Relaxed structures from a DFT study of interstitial Al in ZnS (F-43m)

They can include metastable forms and reference structures, such as a clean host or a free molecule. Learned potentials proposed many of the starting structures, and made any amorphous part.

A periodic cell (AlS27Zn27, charge +1), relaxed in r2SCAN with forces of up to 0.14 eV/Å left:
55
Lattice="-8.0852 0 8.0852 0 8.0852 8.0852 -8.0852 8.0852 0" pbc="T T T"
Zn -2.806 5.457 2.662
S -4.116 4.072 3.993
S -6.822 6.773 3.979
S -9.512 9.478 3.992
Zn -2.765 2.746 5.344
Zn -0.096 5.417 5.343
Zn -5.444 5.459 5.301
Zn -8.126 8.19 5.301
Zn -5.54 10.779 5.327
Al -10.609 5.175 5.594
S -6.771 4.062 6.66
S -4.112 6.765 6.68
S -9.502 6.941 6.701
S -6.8 9.431 6.724
S -12.203 9.478 6.685
S -9.5 12.143 6.7
Zn -9.258 3.763 6.944
Zn -5.464 2.726 8.034
Zn -2.77 5.416 8.022
Zn -5.453 8.086 8.04
Zn -8.157 10.806 8.039
Zn -8.104 5.642 8.078
Zn -10.896 8.196 8.08
Zn -5.547 13.541 8.082
Zn -3.022 10.738 8.153
S -9.53 4.062 9.425
S -12.22 6.777 9.383
S -9.477 9.44 9.404
S -14.904 9.475 9.375
S -6.798 12.117 9.404
S -12.208 12.154 9.373
S -9.514 14.855 9.363
S -6.72 6.747 9.477
S -4.132 9.326 9.504
Zn -8.125 13.543 10.649
Zn -8.158 2.722 10.73
Zn -13.56 8.137 10.73
Zn -8.158 8.086 10.739
Zn -10.881 10.783 10.669
Zn -5.444 10.802 10.751
Zn -13.465 13.451 10.83
Zn -10.801 16.095 10.844
S -9.47 12.14 11.916
S -9.517 6.763 12.081
S -6.695 9.326 12.063
S -12.214 9.48 12.076
S -14.917 12.15 12.082
S -12.009 14.636 12.283
Zn -8.047 10.738 13.174
Zn -10.884 8.115 13.392
Zn -13.448 16.095 13.49
S -9.507 9.422 14.776
S -12.371 12.136 14.817
S -14.921 14.846 14.772
Zn -8.149 8.118 16.129

A periodic cell (AlS27Zn27, charge -1), relaxed in r2SCAN with forces of up to 0.13 eV/Å left:
55
Lattice="-8.0852 0 8.0852 0 8.0852 8.0852 -8.0852 8.0852 0" pbc="T T T"
Zn -5.592 5.536 0.066
Zn -0.123 2.705 2.627
Zn -7.994 5.499 2.574
Zn -2.776 5.384 2.679
S -4.108 4.034 4.036
S -6.757 6.781 4.022
S -9.494 9.433 4.021
Zn -5.616 10.588 5.306
Zn -2.739 2.715 5.38
Zn -5.443 5.402 5.374
Zn -0.079 5.367 5.364
Zn -2.753 8.022 5.362
Zn -13.479 8.062 5.443
Zn -8.116 8.139 5.35
Zn -9.362 4.77 5.824
S -6.829 4.054 6.718
S -4.097 6.718 6.74
S -12.168 9.452 6.746
S -9.468 12.108 6.748
S -9.348 6.89 6.798
S -6.844 9.358 6.796
Zn -10.5 3.324 7.396
Zn -5.443 2.71 8.078
Zn -2.739 5.385 8.07
Zn -5.373 8.134 8.136
Zn -0.136 8.127 8.072
Zn -10.778 8.178 8.13
Zn -8.075 5.516 8.206
Zn -8.171 10.738 8.157
S -9.501 4.09 9.384
S -12.163 6.743 9.381
S -14.905 9.437 9.398
S -3.993 9.437 9.398
S -12.195 12.138 9.386
S -6.755 12.117 9.415
S -9.498 14.826 9.433
S -6.699 6.763 9.509
S -9.544 9.488 9.515
Zn -13.522 8.079 10.703
Zn -8.164 8.129 10.723
Zn -5.367 10.732 10.694
Zn -2.792 8.092 10.782
Zn -13.471 13.464 10.831
Zn -11.2 11.259 11.318
S -8.97 11.932 11.812
S -9.48 6.713 12.085
S -12.238 9.293 12.134
S -6.636 9.302 12.063
S -14.932 12.09 12.085
S -12.125 14.781 12.269
Al -11.694 12.682 13.221
Zn -7.969 10.561 13.39
S -9.482 9.405 14.725
S -14.955 14.865 14.8
S -12.732 11.928 15.058

A periodic cell (AlS27Zn27, atomic moments summing to 0.4 μB), relaxed in r2SCAN with forces of up to 0.11 eV/Å left:
55
Lattice="-8.0852 0 8.0852 0 8.0852 8.0852 -8.0852 8.0852 0" pbc="T T T"
Zn -0.092 2.71 2.63
Zn -2.777 5.424 2.65
Zn -5.484 8.087 2.632
S -4.09 4.062 4.025
S -6.821 6.745 3.983
S -9.471 9.442 4.024
Zn -5.467 5.423 5.335
Zn -0.085 5.392 5.349
Zn -2.792 8.056 5.332
Zn -5.548 10.723 5.294
Zn -2.739 2.714 5.364
Zn -8.103 8.12 5.353
Zn -9.545 4.698 6.607
S -6.844 4.105 6.716
S -4.125 6.734 6.71
S -6.782 9.407 6.732
S -12.171 9.452 6.724
S -9.478 12.12 6.72
S -9.228 6.966 6.973
Zn -5.49 2.707 8.021
Zn -2.756 5.395 8.033
Zn -10.856 8.118 8.095
Zn -5.391 8.14 8.089
Zn -8.138 10.766 8.065
Zn -5.59 13.565 8.105
Zn -7.883 5.595 8.331
S -12.213 12.123 9.347
S -9.478 4.108 9.365
S -12.217 6.743 9.382
S -14.915 9.443 9.374
S -9.472 9.403 9.416
S -6.793 12.11 9.409
S -9.512 14.863 9.356
S -4.037 9.443 9.458
S -6.564 6.823 9.639
Zn -8.097 13.558 10.617
Zn -10.912 10.717 10.65
Zn -8.113 8.146 10.809
Zn -5.428 10.8 10.759
Zn -10.807 16.151 10.801
Zn -13.365 13.409 10.916
S -9.354 12.027 11.724
S -9.494 6.743 12.077
S -12.223 9.388 12.068
S -14.932 12.125 12.072
S -6.731 9.444 12.154
S -12.016 14.76 12.278
Al -11.239 12.656 13.061
Zn -8.208 10.809 13.369
Zn -13.483 16.158 13.483
S -9.542 9.425 14.735
S -14.933 14.861 14.765
S -12.56 12.032 14.939
Zn -8.192 8.138 16.09
Zn -10.893 10.827 16.068

A periodic cell (AlS27Zn27, charge +2, atomic moments summing to 0.5 μB), relaxed in r2SCAN:
55
Lattice="-8.0852 0 8.0852 0 8.0852 8.0852 -8.0852 8.0852 0" pbc="T T T"
Zn -0.096 0.086 0.099
Zn -2.64 2.64 0.084
Zn -5.428 5.418 0.224
Zn -2.625 0.081 2.629
Zn -0.085 2.637 2.639
Zn -5.388 2.716 2.729
Zn -8.085 5.423 2.716
Zn -2.729 5.393 2.732
Zn -5.424 8.085 2.717
S -4.06 4.052 4.066
S -6.747 6.743 4.062
S -9.439 9.444 4.069
Zn -5.41 0.176 5.409
Zn -8.076 2.719 5.414
Zn -2.724 2.714 5.388
Zn -10.579 5.42 5.376
Zn -5.403 5.406 5.402
Zn -0.215 5.411 5.421
Zn -8.089 8.087 5.389
Zn -2.717 8.085 5.424
Zn -5.403 10.569 5.397
S -6.745 4.054 6.75
S -4.059 6.74 6.749
S -9.423 6.767 6.777
S -12.121 9.448 6.769
S -6.774 9.41 6.778
S -9.473 12.105 6.774
Zn -5.413 2.717 8.079
Zn -8.082 5.394 8.085
Zn -2.714 5.423 8.087
Zn -10.781 8.11 8.108
Zn -5.386 8.086 8.088
Zn -8.107 10.783 8.106
S -9.45 4.078 9.447
S -6.771 6.767 9.426
S -9.442 9.439 9.446
S -4.07 9.448 9.442
S -12.113 12.108 9.418
S -9.444 14.821 9.449
S -12.116 6.766 9.469
S -14.822 9.451 9.452
S -6.774 12.102 9.477
Zn -5.38 5.417 10.591
Zn -8.107 8.108 10.781
Zn -10.782 10.783 10.78
S -9.465 6.767 12.122
S -12.112 9.405 12.114
S -6.769 9.448 12.122
S -9.413 12.104 12.112
S -12.117 14.82 12.129
S -14.806 12.141 12.167
Al -13.494 13.507 13.487
S -9.449 9.453 14.822
S -12.172 12.158 14.801
S -14.857 14.817 14.864

A periodic cell (AlS27Zn27, charge +3), relaxed in r2SCAN with forces of up to 0.16 eV/Å left:
55
Lattice="-8.0852 0 8.0852 0 8.0852 8.0852 -8.0852 8.0852 0" pbc="T T T"
Zn -2.735 0.2 2.613
Zn -0.116 2.686 2.65
Zn -7.934 5.39 2.696
Zn -2.78 5.386 2.692
Zn -5.445 8.059 2.686
S -4.116 4.038 4.039
S -6.788 6.76 4.07
S -9.497 9.436 4.054
Zn -2.78 2.717 5.365
Zn -5.447 5.383 5.362
Zn -0.108 5.427 5.389
Zn -8.159 8.09 5.391
Zn -2.767 8.07 5.372
Zn -5.475 10.747 5.403
Zn -5.543 0.099 5.485
Zn -8.06 2.603 5.479
Zn -10.838 5.343 5.586
S -6.799 4.055 6.742
S -4.152 6.758 6.711
S -12.167 9.426 6.741
S -6.837 9.425 6.738
S -9.49 12.104 6.72
S -9.496 6.751 6.755
Zn -2.733 5.456 7.882
Zn -8.049 0.095 7.979
Zn -5.539 2.605 7.992
Zn -8.204 5.351 8.079
Zn -10.868 8.064 8.117
Zn -5.475 8.103 8.053
Zn -8.158 10.78 8.084
Zn -2.778 10.784 8.087
Zn -5.443 13.48 8.104
S -9.526 4.029 9.426
S -12.201 6.723 9.438
S -6.816 6.704 9.445
S -14.882 9.426 9.449
S -9.49 9.408 9.42
S -4.162 9.443 9.399
S -6.788 12.098 9.406
S -9.481 14.817 9.427
S -12.238 12.184 9.498
Al -5.605 5.381 10.771
Zn -8.191 8.084 10.814
Zn -10.827 10.585 10.834
Zn -5.448 10.806 10.785
Zn -10.736 13.475 10.786
S -9.519 6.726 12.121
S -6.798 9.42 12.107
S -14.9 12.135 12.099
S -9.489 12.108 12.146
S -12.248 14.741 12.056
S -12.231 9.402 12.15
S -9.521 9.42 14.818
S -12.24 12.087 14.833
S -14.88 14.794 14.814

A periodic cell (AlS64Zn64, charge +3), relaxed in r2SCAN:
129
Lattice="-10.7802 0 10.7802 0 10.7802 10.7802 -10.7802 10.7802 0" pbc="T T T"
Zn -2.698 2.699 0.002
Zn -0.185 0.186 0.182
Zn -5.232 5.233 0.157
Zn -8.091 8.09 0.252
Zn -2.696 0.004 2.693
Zn -5.386 2.698 2.69
Zn -0.004 2.698 2.695
Zn -8.084 5.386 2.737
Zn -2.696 5.385 2.692
Zn -10.786 8.087 2.74
Zn -5.386 8.083 2.738
Zn -8.087 10.785 2.74
S -4.042 4.04 4.04
S -6.739 6.737 4.048
S -9.431 9.429 4.049
S -12.129 12.127 4.04
Zn -5.206 0.186 5.203
Zn -0.164 5.228 5.223
Zn -8.085 2.741 5.384
Zn -2.693 2.698 5.384
Zn -10.775 5.396 5.394
Zn -5.392 5.392 5.389
Zn -13.43 8.086 5.384
Zn -8.085 8.085 5.404
Zn -2.741 8.084 5.383
Zn -10.78 10.779 5.389
Zn -5.396 10.775 5.394
Zn -8.087 13.431 5.384
S -6.74 4.048 6.737
S -9.434 6.734 6.734
S -4.051 6.737 6.737
S -12.12 9.429 6.738
S -6.736 9.432 6.734
S -9.431 12.117 6.737
S -14.814 12.133 6.763
S -12.131 14.817 6.76
Zn -8.086 0.249 8.084
Zn -10.784 2.741 8.084
Zn -5.386 2.741 8.082
Zn -13.431 5.385 8.085
Zn -8.086 5.407 8.083
Zn -2.74 5.386 8.081
Zn -15.921 8.087 8.081
Zn -10.764 8.084 8.083
Zn -5.406 8.085 8.083
Zn -0.25 8.088 8.085
Zn -13.43 10.784 8.082
Zn -8.085 10.764 8.083
Zn -2.741 10.785 8.084
Zn -10.785 13.431 8.081
Zn -5.386 13.431 8.085
Zn -8.085 15.92 8.083
S -9.431 4.048 9.429
S -12.12 6.737 9.429
S -6.736 6.734 9.431
S -9.434 9.431 9.431
S -4.051 9.429 9.429
S -12.128 12.127 9.443
S -6.739 12.118 9.429
S -14.822 14.821 9.443
S -14.788 9.461 9.463
S -17.487 12.16 9.461
S -9.463 14.786 9.462
S -12.163 17.486 9.461
Zn -8.086 2.741 10.782
Zn -10.779 5.392 10.777
Zn -5.396 5.396 10.773
Zn -13.431 8.084 10.783
Zn -8.085 8.085 10.761
Zn -2.741 8.087 10.783
Zn -16.148 10.803 10.801
Zn -10.774 10.775 10.772
Zn -5.392 10.779 10.777
Zn -8.083 13.431 10.783
Zn -13.475 13.476 10.782
Zn -10.803 16.149 10.8
S -12.128 4.04 12.126
S -9.431 6.737 12.118
S -14.818 6.761 12.131
S -12.129 9.444 12.126
S -6.74 9.429 12.117
S -20.186 12.134 12.135
S -14.815 12.134 12.134
S -9.445 12.127 12.126
S -4.042 12.127 12.126
S -17.505 14.82 12.126
S -12.135 14.814 12.133
S -6.763 14.818 12.129
S -14.822 17.503 12.126
S -12.134 20.186 12.133
S -17.486 9.462 12.162
S -9.463 17.485 12.162
Zn -8.086 5.386 13.428
Zn -10.785 8.084 13.427
Zn -5.386 8.086 13.427
Zn -8.085 10.784 13.427
Zn -13.476 10.784 13.473
Zn -16.167 13.476 13.474
Zn -10.784 13.476 13.473
Zn -13.475 16.167 13.474
S -12.134 6.763 14.814
S -14.823 9.443 14.82
S -9.464 9.462 14.786
S -17.505 12.127 14.821
S -12.136 12.135 14.812
S -6.765 12.134 14.812
S -20.187 14.817 14.817
S -14.815 14.814 14.813
S -9.445 14.821 14.82
S -17.488 17.486 14.786
S -12.129 17.504 14.821
S -14.817 20.185 14.815
Zn -8.082 8.089 15.918
Zn -10.804 10.804 16.145
Zn -16.148 16.149 16.146
Zn -13.476 13.476 16.165
S -12.163 9.462 17.484
S -14.823 12.127 17.504
S -9.464 12.161 17.484
S -17.487 14.786 17.486
S -12.128 14.82 17.504
S -14.788 17.485 17.486
S -20.161 17.565 17.568
S -17.571 20.155 17.57
Al -18.866 18.863 18.865
S -12.137 12.135 20.184
S -14.82 14.818 20.186
S -17.569 17.564 20.161
S -20.161 20.156 20.161

A periodic cell (AlS64Zn64, charge +3), relaxed in r2SCAN:
129
Lattice="-10.7802 0 10.7802 0 10.7802 10.7802 -10.7802 10.7802 0" pbc="T T T"
Zn -2.68 0.037 2.692
Zn -5.376 2.693 2.687
Zn -8.029 5.38 2.697
Zn -10.747 8.095 2.701
S -4.03 4.038 4.032
S -6.725 6.745 4.039
S -9.42 9.434 4.043
S -12.103 12.125 4.038
Zn -2.686 2.69 5.347
Zn -5.386 5.382 5.342
Zn -10.76 5.386 5.412
Zn -13.461 8.084 5.423
Zn -8.078 8.082 5.38
Zn -16.159 10.774 5.383
Zn -10.768 10.778 5.385
S -6.724 4.049 6.725
S -9.415 6.741 6.741
S -4.067 6.766 6.695
S -12.104 9.428 6.734
S -6.743 9.429 6.731
S -14.786 12.116 6.726
S -9.42 12.118 6.727
S -12.106 14.798 6.717
Zn -5.496 2.558 7.944
Zn -2.648 5.459 7.866
Zn -5.385 8.114 8.048
Zn -8.128 5.344 8.053
Zn -13.467 5.384 8.089
Zn -16.155 8.078 8.081
Zn -10.78 8.075 8.088
Zn -13.466 10.741 8.077
Zn -8.079 10.783 8.081
Zn -10.753 13.458 8.064
S -9.442 4.038 9.428
S -12.123 6.734 9.425
S -6.734 6.714 9.443
S -14.808 9.422 9.427
S -9.415 9.42 9.42
S -4.067 9.466 9.393
S -17.503 12.115 9.438
S -12.103 12.108 9.407
S -6.729 12.122 9.418
S -9.382 14.788 9.397
S -12.092 17.525 9.421
S -14.85 14.878 9.489
Zn -8.127 2.665 10.731
Zn -2.652 8.301 10.709
Zn -10.758 0.027 10.772
Zn -13.467 2.701 10.773
Zn -16.142 5.384 10.773
Zn -10.803 5.387 10.775
Al -5.509 5.385 10.774
Zn -18.806 8.092 10.767
Zn -13.468 8.072 10.777
Zn -8.131 8.105 10.816
Zn -16.163 10.737 10.768
Zn -10.764 10.747 10.775
Zn -5.385 10.823 10.779
Zn -13.427 13.263 10.842
Zn -8.035 13.467 10.781
Zn -13.35 16.169 10.78
Zn -10.523 16.171 10.771
S -12.122 4.035 12.124
S -14.811 6.731 12.122
S -9.445 6.732 12.121
S -17.502 9.432 12.134
S -12.12 9.427 12.118
S -6.726 9.435 12.104
S -20.194 12.131 12.13
S -9.409 12.11 12.101
S -4.028 12.129 12.123
S -17.515 14.835 12.102
S -12.088 14.81 12.136
S -6.715 14.818 12.12
S -14.853 17.452 12.062
S -12.1 20.223 12.143
S -14.844 12.09 12.153
S -9.377 17.543 12.151
Zn -10.778 2.7 13.462
Zn -13.468 5.388 13.46
Zn -8.129 5.43 13.493
Zn -16.151 8.074 13.462
Zn -10.785 8.087 13.475
Zn -13.459 10.74 13.484
Zn -18.857 10.772 13.47
Zn -8.077 10.779 13.481
Zn -16.167 13.444 13.498
Zn -5.509 8.23 13.617
Zn -10.645 13.356 13.581
Zn -13.433 16.108 13.682
S -12.12 6.728 14.816
S -14.827 9.431 14.82
S -9.422 9.424 14.816
S -17.523 12.124 14.818
S -12.13 12.12 14.822
S -6.717 12.118 14.817
S -20.196 14.812 14.81
S -9.408 14.836 14.826
S -17.505 17.496 14.824
S -12.099 17.534 14.831
S -14.777 20.215 14.824
S -14.844 14.786 14.85
Zn -10.763 5.387 16.133
Zn -13.458 8.099 16.124
Zn -8.075 8.092 16.168
Zn -16.168 10.78 16.166
Zn -10.761 10.777 16.165
Zn -18.859 13.474 16.17
Zn -13.46 13.46 16.205
Zn -8.071 13.457 16.157
Zn -16.162 16.172 16.208
S -12.13 9.432 17.509
S -14.828 12.123 17.511
S -9.418 12.123 17.514
S -17.505 14.809 17.509
S -12.116 14.822 17.513
S -20.188 17.49 17.5
S -14.807 17.512 17.518
S -17.497 20.205 17.509
Zn -10.64 8.194 18.74
Zn -13.459 10.822 18.842
Zn -18.85 21.549 18.844
Zn -16.158 13.48 18.868
Zn -10.78 13.467 18.854
Zn -18.812 16.172 18.851
S -12.117 12.124 20.211
S -14.809 14.814 20.206
S -17.494 17.509 20.208
S -20.188 20.215 20.226

A periodic cell (AlS27Zn27, charge +2, atomic moments summing to 0.6 μB), relaxed in r2SCAN with forces of up to 0.19 eV/Å left:
55
Lattice="-8.0852 0 8.0852 0 8.0852 8.0852 -8.0852 8.0852 0" pbc="T T T"
Zn -0.101 2.682 2.66
Zn -7.98 5.399 2.67
Zn -2.784 5.391 2.692
Zn -5.461 8.07 2.676
S -4.112 4.034 4.038
S -9.504 9.418 4.043
S -6.792 6.749 4.062
Zn -2.781 2.696 5.37
Zn -5.45 5.38 5.369
Zn -0.093 5.427 5.398
Zn -8.16 8.084 5.387
Zn -2.76 8.077 5.382
Zn -5.461 10.755 5.404
Zn -5.56 0.082 5.478
Zn -10.851 5.348 5.527
S -6.815 4.064 6.733
S -9.501 6.741 6.747
S -4.133 6.742 6.721
S -12.189 9.433 6.737
S -6.819 9.415 6.739
S -9.494 12.101 6.718
Zn -2.737 5.429 7.946
Zn -8.069 0.089 7.988
Zn -5.54 2.624 8.007
Zn -8.187 5.364 8.084
Zn -10.875 8.079 8.089
Zn -5.451 8.095 8.065
Zn -8.157 10.777 8.078
Zn -2.767 10.784 8.092
Zn -5.459 13.487 8.096
S -9.408 14.851 9.349
S -9.515 4.038 9.437
S -12.201 6.73 9.431
S -14.89 9.431 9.442
S -9.492 9.407 9.417
S -4.128 9.422 9.417
S -12.289 12.1 9.442
S -6.784 12.088 9.409
S -6.784 6.694 9.471
Zn -2.744 8.171 10.725
Al -5.513 5.386 10.79
Zn -8.179 8.093 10.817
Zn -10.836 10.629 10.817
Zn -5.444 10.785 10.785
Zn -10.762 13.518 10.77
S -9.513 6.724 12.122
S -12.226 9.402 12.144
S -6.817 9.442 12.113
S -14.876 12.146 12.093
S -9.469 12.087 12.145
S -12.327 14.816 12.181
Zn -8.098 10.722 13.536
S -9.525 9.438 14.812
S -12.23 12.094 14.84
S -14.896 14.806 14.828

A periodic cell (AlS27Zn27, charge +2, atomic moments summing to 0.6 μB), relaxed in r2SCAN with forces of up to 0.15 eV/Å left:
55
Lattice="-8.0852 0 8.0852 0 8.0852 8.0852 -8.0852 8.0852 0" pbc="T T T"
Zn -0.052 2.703 2.654
Zn -2.82 5.469 2.666
S -4.112 4.073 4.001
S -6.823 6.771 3.981
S -9.507 9.472 3.997
Zn -2.761 2.744 5.348
Zn -0.096 5.409 5.348
Zn -5.446 5.468 5.294
Zn -2.812 8.098 5.296
Zn -8.122 8.175 5.303
Zn -5.524 10.766 5.31
Al -10.721 5.277 5.485
S -6.808 4.056 6.684
S -9.507 6.834 6.695
S -4.113 6.756 6.682
S -6.804 9.441 6.718
S -12.196 9.472 6.688
S -9.505 12.146 6.696
Zn -9.21 3.742 6.99
Zn -2.763 5.414 8.02
Zn -5.451 8.098 8.017
Zn -8.163 10.815 8.03
Zn -5.45 2.703 8.057
Zn -8.053 5.651 8.132
Zn -0.052 8.102 8.056
Zn -10.892 8.183 8.082
Zn -5.537 13.539 8.083
Zn -3.011 10.705 8.175
S -9.51 4.064 9.388
S -12.216 6.771 9.373
S -9.478 9.449 9.397
S -14.901 9.46 9.378
S -6.809 12.123 9.4
S -12.198 12.154 9.373
S -9.511 14.845 9.371
S -6.707 6.789 9.49
S -4.154 9.338 9.502
Zn -13.557 8.123 10.723
Zn -8.183 8.095 10.745
Zn -10.886 10.776 10.676
Zn -8.128 13.542 10.673
Zn -5.449 10.83 10.75
Zn -13.486 13.441 10.803
Zn -10.791 16.127 10.809
S -6.701 9.338 12.044
S -9.497 12.145 12.017
S -9.515 6.753 12.084
S -12.211 9.467 12.069
S -14.912 12.149 12.087
S -12.058 14.692 12.234
Zn -8.031 10.701 13.189
Zn -13.482 16.131 13.499
S -9.509 9.45 14.78
S -12.276 12.143 14.791
S -14.915 14.839 14.771

A periodic cell (AlS64Zn64, charge +2, atomic moments summing to 0.6 μB), relaxed in r2SCAN:
129
Lattice="-10.7802 0 10.7802 0 10.7802 10.7802 -10.7802 10.7802 0" pbc="T T T"
Zn -2.692 0.021 2.692
Zn -5.383 2.699 2.69
Zn -8.049 5.39 2.693
Zn -10.763 8.096 2.699
S -4.033 4.043 4.033
S -6.727 6.744 4.039
S -9.424 9.433 4.042
S -12.115 12.128 4.035
Zn -5.386 0.014 5.385
Zn -2.688 2.696 5.359
Zn -10.774 5.396 5.402
Zn -5.386 5.386 5.356
Zn -13.473 8.097 5.405
Zn -8.08 8.084 5.384
Zn -10.776 10.781 5.384
S -6.74 4.057 6.719
S -9.42 6.74 6.744
S -4.053 6.758 6.71
S -12.114 9.434 6.734
S -6.737 9.427 6.736
S -14.801 12.124 6.721
S -9.421 12.12 6.726
S -12.102 14.813 6.715
Zn -2.65 5.444 7.933
Zn -5.48 2.6 7.986
Zn -13.473 5.395 8.087
Zn -8.113 5.356 8.065
Zn -16.164 8.092 8.08
Zn -10.78 8.085 8.086
Zn -5.378 8.105 8.06
Zn -13.471 10.765 8.073
Zn -8.078 10.785 8.082
Zn -10.756 13.466 8.063
S -12.014 17.574 9.344
S -9.442 4.046 9.43
S -12.124 6.742 9.428
S -14.812 9.434 9.424
S -9.418 9.427 9.425
S -4.056 9.447 9.412
S -17.522 12.114 9.435
S -12.11 12.122 9.41
S -6.726 12.124 9.423
S -14.913 14.8 9.419
S -9.383 14.801 9.39
S -6.709 6.708 9.465
Zn -8.117 2.677 10.735
Zn -2.658 8.208 10.719
Zn -10.771 0.018 10.773
Zn -13.472 2.705 10.778
Zn -16.152 5.392 10.776
Zn -10.796 5.397 10.776
Al -5.427 5.394 10.786
Zn -18.821 8.1 10.764
Zn -13.472 8.085 10.776
Zn -8.109 8.119 10.822
Zn -16.168 10.755 10.765
Zn -10.767 10.77 10.774
Zn -5.386 10.81 10.785
Zn -13.455 13.328 10.815
Zn -8.045 13.476 10.776
Zn -13.372 16.224 10.761
Zn -10.581 16.185 10.75
S -12.122 4.044 12.124
S -14.814 6.741 12.123
S -9.439 6.745 12.122
S -17.505 9.438 12.13
S -12.12 9.436 12.116
S -6.745 9.463 12.122
S -20.198 12.135 12.127
S -14.842 12.104 12.144
S -9.418 12.129 12.104
S -4.033 12.133 12.125
S -12.08 14.794 12.149
S -6.721 14.826 12.121
S -17.5 14.856 12.095
S -9.39 17.547 12.141
S -12.115 20.213 12.131
S -14.948 17.551 12.173
Zn -10.78 2.7 13.465
Zn -13.472 5.394 13.463
Zn -8.113 5.444 13.496
Zn -16.159 8.085 13.467
Zn -10.782 8.1 13.477
Zn -18.861 10.778 13.471
Zn -13.461 10.76 13.477
Zn -8.085 10.807 13.477
Zn -10.69 13.404 13.547
Zn -16.165 13.458 13.49
Zn -5.493 8.198 13.584
Zn -13.476 16.146 13.611
S -12.12 6.735 14.813
S -14.823 9.436 14.818
S -9.429 9.449 14.811
S -17.518 12.13 14.815
S -12.135 12.131 14.82
S -6.73 12.139 14.821
S -20.193 14.816 14.803
S -14.845 14.804 14.842
S -9.419 14.845 14.824
S -17.529 17.521 14.846
S -12.118 17.533 14.824
S -14.802 20.234 14.833
Zn -10.753 5.402 16.135
Zn -13.456 8.1 16.137
Zn -8.075 8.123 16.162
Zn -16.167 10.782 16.166
Zn -10.774 10.795 16.161
Zn -18.858 13.479 16.169
Zn -13.466 13.473 16.191
Zn -8.086 13.479 16.16
Zn -16.168 16.188 16.193
S -12.127 9.451 17.499
S -14.823 12.125 17.512
S -9.428 12.137 17.512
S -17.5 14.814 17.507
S -12.123 14.83 17.515
S -20.172 17.512 17.48
S -14.813 17.525 17.517
S -17.504 20.227 17.515
Zn -10.642 8.195 18.742
Zn -8.083 10.787 18.849
Zn -18.816 16.188 18.837
Zn -13.463 10.806 18.856
Zn -16.159 13.479 18.867
Zn -10.786 13.474 18.858
S -12.123 12.129 20.215
S -14.814 14.823 20.207
S -17.498 17.518 20.208
S -20.187 20.235 20.222

A periodic cell (AlS64Zn64, charge +2, atomic moments summing to 0.6 μB), relaxed in r2SCAN:
129
Lattice="-10.7802 0 10.7802 0 10.7802 10.7802 -10.7802 10.7802 0" pbc="T T T"
Zn -0.009 0.005 0.013
Zn -2.665 2.668 0.034
Zn -8.167 8.137 0.048
Zn -2.684 0.006 2.689
Zn -2.66 5.367 2.729
Zn -10.78 8.092 2.697
Zn -5.439 8.138 2.73
Zn -8.097 10.796 2.707
Zn -10.771 13.468 2.705
Zn -5.355 2.64 2.76
Zn -8.117 5.4 2.75
S -4.038 4.048 4.049
S -6.733 6.739 4.048
S -9.432 9.43 4.044
S -12.13 12.129 4.043
Zn -13.43 8.135 5.311
Zn -8.053 2.681 5.426
Zn -2.681 2.706 5.389
Zn -10.728 5.4 5.362
Zn -5.38 5.4 5.404
Zn -0.006 5.384 5.386
Zn -8.081 8.098 5.395
Zn -2.698 8.086 5.402
Zn -16.126 10.745 5.432
Zn -10.769 10.796 5.38
Zn -5.397 10.779 5.394
Zn -8.097 13.468 5.378
S -6.728 4.055 6.749
S -9.429 6.74 6.745
S -4.036 6.738 6.746
S -12.136 9.447 6.727
S -6.734 9.432 6.742
S -14.825 12.15 6.738
S -9.432 12.129 6.744
S -12.121 14.823 6.74
Zn -10.749 8.138 8.038
Zn -13.429 10.866 8.04
Zn -5.439 13.455 8.037
Zn -8.162 16.13 8.044
Zn -10.719 2.64 8.121
Zn -5.379 2.725 8.097
Zn -8.074 5.4 8.096
Zn -5.387 8.086 8.089
Zn -0.025 8.08 8.093
Zn -18.826 10.745 8.134
Zn -8.083 10.778 8.08
Zn -2.7 10.774 8.091
Zn -10.78 13.477 8.08
Zn -13.471 16.17 8.087
Al -16.044 7.961 8.215
S -9.429 4.048 9.438
S -12.121 6.735 9.431
S -6.731 6.738 9.44
S -9.432 9.431 9.436
S -4.041 9.431 9.437
S -14.826 9.515 9.431
S -6.734 12.128 9.432
S -17.519 12.151 9.432
S -14.811 14.827 9.445
S -9.436 14.808 9.449
S -12.129 17.511 9.442
S -12.112 12.132 9.452
Zn -14.509 6.407 9.751
Zn -8.087 2.708 10.795
Zn -10.748 5.368 10.816
Zn -8.073 8.087 10.778
Zn -2.694 8.087 10.783
Zn -10.729 10.817 10.777
Zn -5.386 10.774 10.777
Zn -16.218 10.867 10.828
Zn -8.115 13.43 10.774
Zn -13.468 13.491 10.789
Zn -16.168 16.171 10.785
Zn -10.789 16.169 10.785
Zn -13.377 8.339 10.879
Zn -5.652 16.076 10.907
S -12.122 4.041 12.135
S -14.826 6.737 12.137
S -9.428 6.746 12.13
S -17.529 9.447 12.121
S -6.734 9.434 12.127
S -20.213 12.129 12.126
S -14.805 12.133 12.145
S -4.043 12.125 12.128
S -17.516 14.824 12.134
S -12.114 14.815 12.142
S -14.815 17.512 12.129
S -9.434 17.503 12.144
S -12.125 20.209 12.133
S -12.035 9.507 12.222
S -9.411 12.114 12.165
S -6.81 14.725 12.231
Zn -8.09 5.385 13.47
Zn -10.721 8.07 13.536
Zn -5.384 8.082 13.453
Zn -13.479 10.818 13.527
Zn -8.055 10.765 13.505
Zn -16.177 13.478 13.476
Zn -10.774 13.474 13.483
Zn -13.471 16.169 13.467
S -12.127 6.745 14.829
S -14.82 9.432 14.825
S -17.512 12.128 14.824
S -12.093 12.114 14.846
S -20.213 14.825 14.823
S -14.807 14.809 14.821
S -9.413 14.787 14.845
S -17.519 17.521 14.806
S -12.113 17.502 14.822
S -14.825 20.216 14.805
S -9.377 9.416 14.882
S -6.714 12.08 14.883
Zn -13.483 13.43 16.142
Zn -16.213 16.13 16.094
Zn -10.754 10.766 16.203
Zn -18.824 18.826 16.215
S -12.029 14.726 17.449
S -14.82 17.521 17.444
S -12.131 9.433 17.524
S -14.825 12.128 17.524
S -9.375 12.08 17.545
S -17.531 14.835 17.505
S -20.231 17.521 17.519
S -17.385 20.085 17.653
Zn -13.358 16.072 18.609
S -12.13 12.126 20.216
S -14.824 14.818 20.218
S -17.595 17.52 20.22
S -20.235 20.217 20.212
